Compound	Space group	System	experiment	Method	Remark	Magnetic moment [μB per atom]
CuFeSe₂	R-3m, #166	input structure in space group R-3m	-	DFT (LDA)	-	0.72
TaNbMn₂Ru₄	R-3m, #166	biaxial ε∥ = -3%, (0001) plane	-	DFT-PBE	-	1.01
LuScNiO₄	I4mm, #107	-	-	LAK	-	0.27
ordered NiCl₁.₅Br₀.₅	C2/m, #12	biaxial ε∥ = +2%, (001) plane	-	DFT (LDA)	-	0.67
CaTiFe₄	F-43m, #216	in the unit cell of CaZrFe₄	-	DFT-PBEsol	doubtful	0.93
WTiV₂O₈	P2/m, #10	pressurized to 8 GPa	-	DFT-PBEsol	-	0.27
MnSi	F-43m, #216	-	MnSi (phase not stated): saturation moment per atom 0.2 μB (spontaneous moment from magnetization)	DFT-PBE	-	1.28
Ni₂ReSn	Fm-3m, #225	-	-	DFT-PBE	-	0.39
AgCrO₂	C2/m, #12	-	-	DFT-PBE	-	0.00
Mn2PBr	P3m1	-	-	rev-vdW-DF2	-	0.04
Li₄Fe₃NiO₈	R-3m, #166	biaxial ε∥ = -2.4%, (0001) plane	-	DFT-PBEsol	doubtful	0.31
Mn₄InAlB₄	Cmmm, #65	FM	-	DFT-r2SCAN	-	0.61
MgMn₄O₈	R-3m, #166	spins antiparallel between neighbouring (11-20) planes	-	DFT-PBE	-	0.14
L10 NiFe	P4/mmm, #123	+1.5% [001] uniaxial strain	unstrained Fe0.5Ni0.5 (alloy, Fm-3m): saturation moment per atom 1.65 μB (magnetisation)	WC	-	1.62
fcc Ni	-	-	saturation moment per atom 0.6 μB (bulk value)	DFT-PBE	-	0.68
Co₃NiGe₂	Pm, #6	[100]–[010] shear strain: +1.5%	-	vdW-DF-cx	-	0.19